| Formula | Symmetry | System | Method | Remark | Result | lab value |
|---|---|---|---|---|---|---|
| pentaniobium trisilicide (Nb5Si3) | #140 | -2.4% (110) biaxial strain | MACE-MPA-0 (machine-learned potential) | - | volume per atom 16 Å³/atom | unstrained Nb5Si3 (I4/mcm): volume 15.91 Å³/atom (diffraction) |
| Na2HgMnCl6 | #146 | ferromagnetic | r²SCAN | - | theoretical E_g 1.6 eV | - |
| La2Ni4AuSi3 | P-4m2 | - | r²SCAN | - | volume per atom 17 Å³/atom | - |
| PtNi2CuRu4 | #99 | - | HSE | - | softest optical mode frequency at q = 0 (negative if unstable) 71.14 1/cm | - |
| In5GaAs2Sb4 | Cm | +1% biaxial strain in the (010) plane | HSE | - | theoretical E_g 0.0 eV | - |
| MgCo3V4O12 | Im-3 | - | BEEF-vdW | doubtful | N(E) within ~0.4 eV of E_F 0.808 states/eV per atom; spin polarization near the Fermi level -22.52 % | - |
| elemental silicon (Si) | #96 | - | GGA-PBEsol | - | volume per atom 18 Å³/atom | Si (Fd-3m): volume 20.02 Å³/atom (298 K, diffraction) |
| CoNi3S4 | #215 | - | r²SCAN | - | volume per atom 16 Å³/atom | - |